{"compound": "α-quartz SiO₂", "space_group": "P3₂21, #154", "method": "DFT-PBE", "atomic volume [Å3/atom]": 13.4, "measured": "volume = 12.55 Å³/atom (diffraction)"}
{"compound": "monoclinic In₂PSb", "space_group": "Cm, #8", "method": "DFT-PBE", "remark": "doubtful", "modulus of rigidity (Hill average) [GPa]": 23.94, "polycrystalline Young's modulus (Hill) [GPa]": 61.20, "Voigt-Reuss-Hill Poisson ratio ν_VRH": 0.278, "theoretical Vickers hardness (Hv, empirical model) [GPa]": 3.615, "longitudinal wave velocity of the polycrystalline aggregate [km s⁻¹]": 3.908, "vt (polycrystal) [km s⁻¹]": 2.166}
{"compound": "trigonal SrCd₂As₂", "space_group": "P3̄m1, #164", "system": "(101̄1) face, d_slab = 10.2 Å", "method": "GLLB-SC", "calculated smallest valence-to-conduction band gap at the same k-point [eV]": 1.468}
{"compound": "rhombohedral GeSb₂Te₄", "space_group": "R3m, #160", "method": "vdW-DF2", "remark": "doubtful: it includes the strain energy of another functional's geometry", "enthalpy of formation [eV/atom]": 0.01, "measured": "GeSb2Te4 (phase not stated): formation enthalpy = -92 kJ/mol"}
{"compound": "cubic Pt₃In₇", "space_group": "Im3̄m, #229", "system": "Ag_In center (4-fold site), site fraction 1/28", "method": "DFT-PBEsol", "unit-cell parameter a [angstrom]": 9.434, "average of the 4 shortest interatomic distances from the doping site [angstrom]": 2.831, "change in average atomic volume [%]": -0.434}
{"compound": "hexagonal MgS", "space_group": "P6₃mc, #186", "system": "(101̄0) face, d_slab = 3.5 Å", "method": "DFT-r2SCAN", "conduction band minimum below the vacuum level [eV]": 2.24}
{"compound": "hexagonal SiSn", "space_group": "P6₃mc, #186", "method": "PET-OMat-S (machine-learned potential)", "atomic volume [Å3/atom]": 28.0}
{"compound": "orthorhombic ScNbSi₂", "space_group": "Pmn2₁, #31", "method": "DFT-PBEsol", "calculated band-gap energy [eV]": 0.00}
{"compound": "trigonal ZrS₂", "space_group": "P3̄m1, #164", "system": "V_S⁰ center, (0001)-oriented, in-plane biaxial strain of -4.5%, supercell size 27 atoms", "method": "PBE+D3(BJ)", "remark": "doubtful", "net spin magnetic moment per cell [μB]": 0.274, "max. atomic spin moment ms [μB]": 0.023}
{"compound": "delta′-NbN", "space_group": "P6₃/mmc, #194", "system": "C_N center, site fraction 1/18", "method": "DFT (LDA)", "electronic density of states near the Fermi level (within about 0.4 eV) [states/eV per atom]": 0.242}
{"compound": "rhombohedral TiAlO₃", "space_group": "R3c, #161", "method": "DFT-PBEsol", "electronic density of states near the Fermi level (within about 0.4 eV) [states/eV per atom]": 0.497, "electron spin polarization in an energy window around EF [%]": 91.49, "max. atomic spin moment ms [μB]": 0.679}
{"compound": "cubic Li₄Ag₈Zn₃Ga", "space_group": "Pm3̄m, #221", "method": "SevenNet-0 (machine-learned potential)", "modulus of rigidity (Hill average) [GPa]": 10.15, "polycrystalline Young's modulus (Hill) [GPa]": 29.02, "Γ-point frequency of the computational cell's topmost phonon branch [1/cm]": 281.7, "E_mix (ref. LiAg₂Ga and LiAg₂Zn, both Fm3̄m) [meV per atom]": -3.488, "Voigt-Reuss-Hill Poisson ratio ν_VRH": 0.429}
{"compound": "NiCu", "system": "(001) film, film thickness ~8 Å, {311}-oriented with respect to the parent cubic axes, Ag in place of the outermost Cu", "method": "DFT-PBEsol", "vacuum work function [eV]": 4.46}
{"compound": "trigonal SnSi₄C₅", "space_group": "P3m1, #156", "system": "Cuᵢ⁰ center, 30-atom simulation cell", "method": "DFT-PBE", "maximum displacement of a host atom from its unrelaxed position [angstrom]": 0.143}
{"compound": "trigonal Sn₂GeSeTe₂", "space_group": "P3m1, #156", "system": "(112̄0) face, d_slab = 8.5 Å", "method": "DFT-PBEsol", "surface energy [J m-2]": 0.32}
{"compound": "NiAs-type MnSb", "space_group": "P63/mmc", "system": "(10-10) surface, 3.5 Å film", "method": "DFT-PBE", "electronic density of states near the Fermi level (within about 0.2 eV) [states/eV per atom]": 0.462, "electron spin polarization in an energy window around EF [%]": -37.25, "max. atomic spin moment ms [μB]": 3.467}
{"compound": "rhombohedral CdZnTe₂", "space_group": "R3m, #160", "system": "Ag_Zn center, site fraction 1/7", "method": "DFT (LDA)", "calculated largest eigenvalue gap in the neighborhood of the Fermi level [eV]": 0.532, "calculated HOMO-LUMO energy gap ΔEHL [eV]": 0.000}
{"compound": "hexagonal ScAgO₂", "space_group": "P6₃/mmc, #194", "system": "Mg_Ag center, 12.5% Mg-doped", "method": "DFT-PBE", "unit-cell parameter a [angstrom]": 3.233, "unit-cell parameter c [angstrom]": 12.46, "average of the 2 shortest interatomic distances from the doping site [angstrom]": 1.987, "change in average atomic volume [%]": -0.168}
{"compound": "tetragonal CsK₂RbI₂Br₂", "space_group": "I4̄m2, #119", "system": "Cs_K⁰ center (next to 2 Br and 4 I), pure-element reservoirs, 32-atom supercell", "method": "DFT-PBEsol", "E_f [eV]": -0.23}
{"compound": "monoclinic In₂GeSiO₇", "space_group": "Cm, #8", "system": "Hᵢ⁰ center, 33-atom simulation cell", "method": "DFT-PBEsol", "calculated largest eigenvalue gap in the neighborhood of the Fermi level [eV]": 2.383, "calculated HOMO-LUMO energy gap ΔEHL [eV]": 0.000}
{"compound": "Bi4SSeTe4", "space_group": "C2/m", "system": "sheet, 2 layers", "method": "DFT (LDA)", "conduction band minimum below the vacuum level [eV]": 4.63}
{"compound": "tetragonal AuPt", "space_group": "P4/mmm, #123", "system": "(110) face, d_slab = 11.9 Å", "method": "EAM (force field)", "surface energy [J m-2]": 0.84}
{"compound": "B2 FeRh", "space_group": "Pm3̄m, #221", "system": "(110) face, d_slab = 8.4 Å", "method": "DFT-PBEsol", "net magnetization [μ_B/atom]": 2.09}
{"compound": "trigonal Rb₂Hg₇", "space_group": "P3̄m1, #164", "method": "MACE-MPA-0 (machine-learned potential)", "enthalpy of formation [eV/atom]": -0.22}